DFT results

1. In3GaSe4 (space group R3m), +1.6% strain applied along the [11-20] axis: LDA (remark: doubtful: the gap is so narrow that the bands may be crossed or inverted) calculated band-gap energy 0.11 eV
2. ZrV2B2 (space group I4/mmm): HSE06 calculated band-gap energy 0.00 eV
3. Pt9Cd2In (space group P-3m1): HSE06 calculated band-gap energy 0.00 eV
4. MgPd3Ni2 (space group P-3m1): WC calculated band-gap energy 0.00 eV
5. Ba4SiGeO8 (space group Pmn21): r2SCAN+rVV10 calculated band-gap energy 5.20 eV
6. SrCaO2 (space group P4/mmm), constrained to the CaCdO2 lattice: HSE06 calculated band-gap energy 4.59 eV
7. CoNi5 (space group P4/mmm): HSE03 calculated band-gap energy 0.00 eV
8. ScGaAlN3 (space group I4mm), -0.8% strain applied along the [001] axis: PBE0 calculated band-gap energy 2.72 eV
9. CsNbO3 (space group R3m): HSE06 calculated band-gap energy 4.83 eV
10. MgCd3SeTe3 (space group Pmm2): MS-PBEl calculated band-gap energy 1.14 eV
11. ZnSbP (space group P3m1): rVV10 calculated band-gap energy 0.00 eV
12. InAl4As2Sb3 (space group Cm), -2% strain applied along the [010] axis: HSE06 calculated band-gap energy 1.39 eV
13. M-type LuTaO4: r²SCAN calculated band-gap energy 4.62 eV
14. In2Al2PSb2As (space group C2), constrained to the Ga2Al2PSb2As lattice: HSE06 calculated band-gap energy 1.65 eV
15. KCd2AlSe4 (space group I-4), pressurized to 2 GPa: evGW0@r2SCAN calculated band-gap energy 2.50 eV
16. In3NAs2 (space group P3m1): mBEEF calculated band-gap energy 0.00 eV
17. alpha-Sn (space group Fd-3m), -2% uniaxial strain along [110]: LDA calculated band-gap energy 0.00 eV; vs measured: unstrained Sn (α, Fd-3m): band gap = 0.0 eV (300 K)
18. TiNi2Al3 (space group P4/mmm): HISS calculated band-gap energy 0.00 eV
19. CdZnSSe (space group R3m), -4.5% strain applied along the [0001] axis: r2SCAN+rVV10 calculated band-gap energy 1.22 eV; vs measured: Cd0.5Zn0.5S0.5Se0.5 (wurtzite, P63mc): band gap = 2.43 eV (film, 300 K, optical transmission)
20. TaWSSe3 (space group P3m1): rVV10 calculated band-gap energy 0.00 eV
21. Ti3Rh2Pt (space group P4/mmm): GGA-PBEsol calculated band-gap energy 0.00 eV
22. wurtzite MgSe (space group P63mc), +2% biaxial strain in the (0001) plane: HSE06 calculated band-gap energy 3.40 eV; vs measured: unstrained MgSe (zinc blende, F-43m): band gap = 4.05 eV (300 K)
23. SbSI (space group C2/m): LDA calculated band-gap energy 1.04 eV; vs measured: SbSI (phase not stated): band gap = 2.0 eV (approximate value)
24. Ca2SbI (space group R-3m), constrained to the Pb2SbI lattice: r²SCAN calculated band-gap energy 1.56 eV
25. D03 Mg3Y (space group Fm-3m): r2SCAN-L calculated band-gap energy 0.00 eV
26. W4Te5Se3 (space group Cm): rVV10 calculated band-gap energy 0.81 eV
27. MgHg4Se3Te2 (space group R3m), on the lattice of MgCd4Se3Te2: r²SCAN calculated band-gap energy 0.00 eV
28. LuBrI2 (space group P21/m), +1.5% biaxial strain in the (010) plane, other dimensions held: r2SCAN0 calculated band-gap energy 4.45 eV
29. SrCd2Bi2 (space group P-3m1): HSE12s calculated band-gap energy 0.00 eV
30. AlGaN2 (space group P3m1), 4 + 4 superlattice: DD-RSH-CAM calculated band-gap energy 4.54 eV
31. MgPb2Sn2Te5 (space group Imm2): M06-SX calculated band-gap energy 0.75 eV
32. BaAgZn2Ga (space group Imm2): HSE06 calculated band-gap energy 0.00 eV